Calculated properties

When a Lu<sub>Sn</sub> center in ilmenite CdSnO<sub>3</sub> in No. 148 (sublattice concentration 1/8) is calculated with optB86b-vdW, the calculated widest gap near the Fermi level is 1.236 eV and the calculated gap between filled and empty levels is 0.000 eV. Measurements on undoped CdSnO3 (ilmenite, R-3) find a band gap of 3.07 eV. We ran r2SCAN+rVV10 on a neutral Al-on-Sc antisite (6-fold site) in Sc3AlO6 in C2/m (40-atom cell) and found that its calculated widest gap near the Fermi level is 3.773 eV and its calculated gap between filled and empty levels is 3.773 eV. When Mg<sub>2</sub>SiO<sub>4</sub> in No. 36 is calculated with r2SCAN0, the calculated widest gap near the Fermi level is 8.127 eV and the calculated gap between filled and empty levels is 8.127 eV. Experiment gives Mg2SiO4 (forsterite, Pnma) a band gap of 7.8 eV. We ran HSE06 on a Te<sub>Sb</sub> center (next to 4 In) in In<sub>5</sub>AlP<sub>3</sub>Sb<sub>3</sub> in No. 8 (sublattice concentration 1/9) and found that its calculated widest gap near the Fermi level is 0.589 eV and its calculated gap between filled and empty levels is 0.000 eV. We ran GFN1-xTB (tight binding) on WSSe in Pm (remark: doubtful: it relaxed to a cell whose proportions differ from the given one's by over 8%) and found that its calculated widest gap near the Fermi level is 1.520 eV and its calculated gap between filled and empty levels is 1.520 eV. When WSSe (P3m1) is measured, the optical gap is 1.84 eV (film, 1 layer, photoluminescence band centre). We ran r²SCAN on a Va<sub>O</sub> (q = 0) center (site 4 of 6) in Rb<sub>3</sub>VCO<sub>8</sub> in No. 8 (simulation box of 26 atoms) and found that its calculated widest gap near the Fermi level is 1.647 eV and its calculated gap between filled and empty levels is 1.647 eV. When a Ge<sub>Sn</sub> center in Sr<sub>2</sub>SnO<sub>4</sub> in No. 138 (sublattice concentration 1/4) is calculated with r²SCAN, the calculated widest gap near the Fermi level is 3.524 eV and the calculated gap between filled and empty levels is 3.524 eV. When undoped Sr2SnO4 (Cmce) is measured, the optical gap is 4.6 eV (roughly, at an unstated temperature, by optical absorption). When In substituting for Mg (site 2 of 3) in Mg3Cd3Se2Te4 in P3m1 (1 in 9) is calculated with r²SCAN, the calculated widest gap near the Fermi level is 1.252 eV and the calculated gap between filled and empty levels is 0.000 eV. We ran mBEEF on CuIn4AlSe8 in P-42m and found that its calculated widest gap near the Fermi level is 0.733 eV and its calculated gap between filled and empty levels is 0.733 eV. We ran HSE06 on ZnGa<sub>4</sub>GeN<sub>6</sub> in No. 8 and found that its calculated widest gap near the Fermi level is 2.683 eV and its calculated gap between filled and empty levels is 2.683 eV. When a Na<sub>Tl</sub> (q = 0) center in Na<sub>2</sub>TlAs in No. 11 (simulation box of 32 atoms) is calculated with MS0, the calculated widest gap near the Fermi level is 0.495 eV and the calculated gap between filled and empty levels is 0.495 eV. We ran DD-r2SCANH on YCuO<sub>3</sub> in No. 57 and found that its calculated widest gap near the Fermi level is 2.715 eV and its calculated gap between filled and empty levels is 2.715 eV.